Calculated properties

Formula  Space group  Case  Method  Remark  Volume [Å³ per atom]  experiment
RbAg3S2  P-4m2, no. 115  P = 0.5 GPa  HSE06  -  23.8  RbAg3S2 (C2/m) at ambient pressure: volume = 23.08 Å³/atom (diffraction)
Al3Sb2As  Cm  -  MACE-MPA-0 (machine-learned potential)  -  27.5  -
FeNaI4  I-4, no. 82  -  MACE-MPA-0 (machine-learned potential)  not the ground state; doubtful: it relaxed to a cell whose proportions differ from the given one's by over 8%  48.0  -
Fe4LaCa3C4  I4mm, no. 107  (100)-plane biaxial strain: -1%  PBEsol  -  15.5  -
ordered Cd0.25Hg0.25Zn0.5Te  R3m, no. 160  -  PBEsol  -  31.1  -
Ge5SnS5Te  P3m1, no. 156  (0001)-plane biaxial strain: -3.6%  LDA  -  21.1  -
alpha-PdTi  -  -  r²SCAN  -  15.4  PdTi (Pm-3m): volume = 16.08 Å³/atom (diffraction)
chalcopyrite ZnSiN2  -  -  r²SCAN  -  10.2  -
PbSiC  Imm2, no. 44  -  r²SCAN  -  18.9  -
WSi  P4/nmm, no. 129  -  PET-MAD-S 1.6 (machine-learned potential)  -  13.9  -
ordered Sn0.5Ge0.5  Pmma, no. 51  -  optB88-vdW  -  30.3  -
AlPtZr  P63/mmc, no. 194  -  MS0  -  17.0  -
SrMgZrPt2  I-4m2  -  optB86b-vdW  -  22.5  -
Cu2TlBSe4  I-4  -  Hartree-Fock  doubtful: it relaxed to a cell whose proportions differ from the given one's by over 8%  23.8  -
ordered PbS0.75Te0.25  R3m, no. 160  -  HISS+SOC  doubtful: it relaxed to a cell whose proportions differ from the given one's by over 8%  31.3  -
GaAgMg2Te4  I-42m, no. 121  -  PET-OMAD-S (machine-learned potential)  -  31.7  -